First-principles data

C6H10Br2N2Pt in P21/c | HSE06+D3 | computed direct band gap: 3.997 eV | directionally averaged hole effective mass (harmonic mean): 4.195 mₑ
PbH$_{3}$Br in Cmc2$_{1}$, #36 | HSEsol | computed direct band gap: 4.299 eV | directionally averaged hole effective mass (harmonic mean): 1.210 mₑ
rubidium potassium copper antimonide Rb$_{2}$KCu$_{3}$Sb$_{2}$ in R$\bar{3}$m, #166 | HSE12 | computed direct band gap: 2.084 eV | median of the optical transition energies: 4.066 eV
C$_{2}$Cl$_{16}$Si$_{6}$ in P$\bar{1}$, #2, pressure: 3 GPa | rVV10 | computed direct band gap: 4.190 eV
ordered CuInS$_{1.5}$Te$_{0.5}$ in C2, #5, pressure: 2 GPa | HSE06 | computed direct band gap: 1.244 eV
PAt$_{3}$ in R$\bar{3}$, #148 | r2SCAN+D3(BJ) | computed direct band gap: 1.824 eV
barium strontium sulfide Ba$_{2}$SrS$_{3}$ in P$\bar{3}$m1, #164 | HSE06 | computed direct band gap: 3.445 eV | directionally averaged hole effective mass (harmonic mean): 0.571 mₑ
ordered BiSb$_{2}$O$_{4}$Br$_{0.5}$Cl$_{0.5}$ in I4/mmm, #139, in the unit cell of In$_{2}$Sb$_{4}$O$_{8}$BrCl | evGW@r2SCAN | computed direct band gap: 2.629 eV
Al$_{5}$InP$_{2}$As$_{4}$ in P3m1, #156, -1% [1$\bar{1}$00] uniaxial strain | HSE06 | computed direct band gap: 1.998 eV | directionally averaged hole effective mass (harmonic mean): 0.317 mₑ | elastic strain energy: 0.825 meV/atom | applied uniaxial stress (σ > 0 for tension): -1.156 GPa
lanthanum yttrium indium sulfide La$_{2}$YIn$_{3}$S$_{6}$ in C2/m, #12 | HSE06 | computed direct band gap: 2.243 eV | directionally averaged hole effective mass (harmonic mean): 0.325 mₑ
ordered Cs$_{0.5}$Na$_{0.5}$Te$_{0.5}$Se$_{0.5}$ in P3m1, #156 | rSCAN | computed direct band gap: 0.777 eV
gold chloride AuCl$_{3}$ in P2$_{1}$/c, #14, -1.5% uniaxial deformation along [100], cell otherwise fixed | HSEsol | computed direct band gap: 2.639 eV
potassium palladium selenide K$_{2}$PdSe$_{2}$ in Immm, #71 | HSE06 | computed direct band gap: 2.350 eV
WMo$_{2}$S$_{2}$Se$_{2}$Te$_{2}$ in P3m1, #156, (0001) in-plane biaxial strain of -1% | PBE0 | computed direct band gap: 1.131 eV
Li3N in P6/mmm, +2.4% biaxial strain in the (0001) plane, other dimensions held | PBE0 | computed direct band gap: 2.805 eV
C$_{5}$H$_{14}$ClN$_{3}$ in P2$_{1}$/c, #14 | DSH | computed direct band gap: 8.346 eV
ordered GeSe$_{0.5}$Te$_{0.5}$ in Pmn2$_{1}$, #31, (010) in-plane biaxial strain of +1.2% | HSE06 | computed direct band gap: 1.115 eV
In2GaAl5N8 in Cm | GW (G0W0 from r2SCAN) | computed direct band gap: 3.391 eV
LaTaN2O in Fmmm, +0.5% biaxial strain in the (100) plane | HSE06 | computed direct band gap: 1.650 eV | elastic strain energy: 0.962 meV/atom | ⟨σ$_{∥}$⟩ (tension positive): 2.619 GPa; vs experimental value: unstrained LaTaN2O (alloy, Imma): band gap 2.0 eV (optical measurement)
HRhS$_{2}$ in Pmn2$_{1}$, #31 | TASK | computed direct band gap: 0.700 eV
alpha-B in R$\bar{3}$m, #166 | HSE03 | computed direct band gap: 2.243 eV | directionally averaged hole effective mass (harmonic mean): 0.270 mₑ; vs experimental value: B (amorphous): smallest direct gap 1.38 eV (film, from spectral dependence of imaginary permittivity, optical constants); B (β-rhombohedral, R-3m): hole mass 1.8 m_e
IFCl2 in P-1 | HSE06+D3(BJ) | computed direct band gap: 3.050 eV | directionally averaged hole effective mass (harmonic mean): 2.743 mₑ | G$_{VRH}$: 4.60 GPa | Hill-averaged Young's modulus: 11.93 GPa | ν$_{H}$: 0.297
PdTeO$_{3}$ in P2$_{1}$/m, #11, (001) in-plane biaxial strain of +2% | evGW0@PBEsol | computed direct band gap: 2.215 eV | median of the optical transition energies: 6.642 eV
AsSe in C2/c, #15, pressure: 3 GPa | M11 (remark: doubtful: differences from other cells or methods may come from unequal k-meshes, smearings or other settings) | computed direct band gap: 5.779 eV
strontium nickel palladium sulfide Sr$_{2}$NiPdS$_{4}$ in C2/m, #12, in the unit cell of Sr$_{2}$NiPdSe$_{4}$ | evGW@r2SCAN | computed direct band gap: 1.413 eV
Mg$_{3}$Hg$_{3}$Se$_{2}$Te$_{4}$ in P3m1, #156 | HSE06 | computed direct band gap: 0.755 eV
C$_{4}$H$_{5}$N$_{3}$O$_{2}$ in P1, #1 | HSE12 | computed direct band gap: 3.589 eV
barium tin oxide BaSnO$_{3}$ in P4/mmm, #123, in the unit cell of BaTiO$_{3}$ | HSE06 | computed direct band gap: 4.470 eV; vs experimental value: unstrained BaSnO3 (cubic perovskite, Pm-3m): smallest direct gap 3.1 eV (single crystal, optical transmission)
calcium cadmium telluride Ca$_{2}$CdTe$_{3}$ in Immm, #71 | RS-DDH | computed direct band gap: 1.906 eV
ZrSiS$_{4}$ in I4$_{1}$/amd, #141, pressure: 1 GPa | WC | computed direct band gap: 1.604 eV
potassium cadmium hydride K$_{2}$CdH$_{4}$ in I4/mmm, #139 | HSE06@PBE | computed direct band gap: 3.772 eV
ordered In$_{0.5}$Ga$_{0.25}$Al$_{0.25}$As in P3m1, #156 | B3PW91 | computed direct band gap: 0.938 eV